| crystal | symmetry | case | functional | remark | result | experiment |
|---|---|---|---|---|---|---|
| RhCoAs | Pnma | - | PBE | - | maximum first-shell As–neighbour separation r_max 2.664 Å | - |
| beta-Sn3N4 | P63/m | - | PBE0@PBE | - | theoretical band gap 1.97 eV | Sn3N4 (γ, spinel, Fd-3m): band gap = 1.6 eV (direct, approximate) |
| YScAlN3 | I4mm | at 9 GPa | PBEsol | - | average volume per atom 11.1 Å3/atom | - |
| LaLuO3 | P3m1 | -0.8% biaxial strain in the (0001) plane | HSE06 | - | theoretical smallest direct gap 6.034 eV | unstrained LaLuO3 (perovskite, Pnma): optical gap = 5.6 eV |
| Ca2SrPBi | P4/mmm | - | PBE | doubtful | electronic density of states near the Fermi level (within about 0.2 eV) 0.050 states/eV per atom | - |
| ScIn2AlN4 | P-42m | - | r²SCAN | without LO-TO splitting | highest Γ-point phonon frequency 657 1/cm | - |
| YSc6AlN8 | Pmm2 | - | PBE | - | average volume per atom 11.6 Å3/atom | - |
| YGa7N8 | Cmmm | - | PBEsol | - | electronic density of states near the Fermi level (within about 0.4 eV) 0.023 states/eV per atom | - |
| Al2O3 | R3m | +1.6% uniaxial strain along [0001] | rigid-ion Morse (force field) | - | average volume per atom 8.9 Å3/atom | unstrained Al2O3 (R-3c): volume = 8.50 Å³/atom (diffraction) |
| CaAl2 | I4/mmm | - | PBEsol | without LO-TO splitting | highest Γ-point phonon frequency 267 1/cm | - |
| NiAgCu2 | P4mm | - | r²SCAN | - | ΔHf 0.14 eV/atom | - |
| olivine-type LiCdPO4 | - | -2.25% uniaxial strain along [100], other dimensions held | PBEsol | doubtful | harmonic mean of the directional hole effective masses 2.551 m_e | - |
| CoHfF6 | Fm-3m | - | r2SCAN+rVV10 | - | average volume per atom 16.0 Å3/atom | - |
| B2 AuZn | Pm-3m | - | PBE+D3(BJ) | - | theoretical band gap 0.00 eV | band gap = 0 eV (CsCl type, a metal, no gap) |
| MoSSe | P-3m1 | - | PET-MAD-S 1.6 (machine-learned potential) | doubtful: it includes the strain energy of another functional's geometry | ΔHf -0.85 eV/atom | - |
| CuCl | F-43m | on the lattice of CuBr | LDA | - | me* 0.23 m_e | unstrained CuCl (F-43m): electron mass = 0.5 m_e (quoted handbook value) |
| BaSrZr2O6 | Amm2 | - | PBE | - | ΔHf -3.29 eV/atom | - |
| RbK2Mn2F7 | I4/mmm | +1% biaxial strain in the (001) plane | PBE | not the ground state | net magnetization 0.83 μB/atom | - |
| TiMo3Ge8 | Pm | - | PBEsol | - | minimum distance from Mo to its nearest neighbors 2.550 Å; maximum first-shell Mo–neighbour separation r_max 2.878 Å | - |
| cubic PbTiO3 | - | - | optB88-vdW | - | K0 177 GPa | PbTiO3 (tetragonal perovskite, P4mm): bulk modulus = 82.4 GPa (powder, 298 K, Birch-Murnaghan fit, K0' fixed at 4, diamond-anvil X-ray diffraction) |
| K3SbTe4 | R3c | -2.4% uniaxial strain along [11-20] | PBE | - | harmonic mean of the directional hole effective masses 0.932 m_e; energy difference ΔE with respect to the unstrained lattice 0.277 meV per atom; uniaxial stress (tension positive) -0.082 GPa | - |
| SrTaO2Se | P4/mmm | - | PET-OMat-S (machine-learned potential) | - | elastic constant C44 11.07 GPa; Poisson's ratio (Voigt–Reuss–Hill average) 0.334 | - |
| ordered GeS0.75Se1.25 | C2 | +2% biaxial strain in the (001) plane | optB88-vdW | - | average volume per atom 27.3 Å3/atom | - |
| AuPS4 | I-4 | - | PBE | - | elastic constant C44 17.68 GPa; Poisson's ratio (Voigt–Reuss–Hill average) 0.281; polycrystalline longitudinal elastic wave velocity vl 3.094 km/s; S-wave velocity of the polycrystalline material 1.708 km/s; Debye characteristic temperature from elastic data 196.5 K | - |
| ordered Zr0.25Hf0.75O2 | Cmmm | +1.8% shear strain between [001] and [100] | PBE0@PBE | - | theoretical band gap 6.40 eV | - |
| Mg2ZnO3 | P-6m2 | +1.2% uniaxial strain along [1-100] | PBE | - | mean strain normal to the load axis -0.450 % | - |
| SnGeSb4Te8 | P1 | - | GLLB-SC | doubtful | me* 0.23 m_e | - |
| TaNb3As2P2 | Cm | - | PBEsol | - | ΔHf -0.90 eV/atom | - |
| SrFe2TiO6 | P4/mmm | - | r²SCAN | - | theoretical band gap 0.00 eV | - |
| NaBiTiSnO6 | R3 | -1% uniaxial strain along [11-20] | PBEsol | - | me* 0.74 m_e | - |
| ordered Ta0.25Nb0.75Co2 | R3m | +1.6% uniaxial strain along [0001] | PBE | doubtful | net magnetization 0.15 μB/atom | - |
| CsO3Cl | Pnma | +3.6% biaxial strain in the (001) plane | r²SCAN | - | me* 1.95 m_e | - |